Computed values

LaGa2 (space group No. 191) by GGA-PBEsol → volume per atom 23.1 Å3/atom; vs lab value: volume = 23.72 Å³/atom (293 K, diffraction)
BeZn2Se2Te (space group No. 156), biaxially strained by +1.5% in the (10-10) plane by PET-OMAD-S+D3(BJ) (machine-learned potential) → volume per atom 21.9 Å3/atom
BaLaMn2S5 (space group No. 123), biaxially strained by +0.75% in the (001) plane by GGA-PBEsol → volume per atom 21.6 Å3/atom
Ca2Ta2O7 (space group P21) by r²SCAN → volume per atom 12.8 Å3/atom; vs lab value: Ca2Ta2O7 (Fd-3m): volume = 12.67 Å³/atom (diffraction)
AgNi3In (space group No. 2) by GGA-PBEsol → volume per atom 13.6 Å3/atom
HgZn4S4Te (space group Imm2) by PET-OMat-S (machine-learned potential) → volume per atom 23.1 Å3/atom
Sc3InGa2N6 (space group No. 38) by GGA-PBEsol → volume per atom 10.9 Å3/atom
HgSnSeTe (space group P4/mmm) by rVV10 → volume per atom 29.2 Å3/atom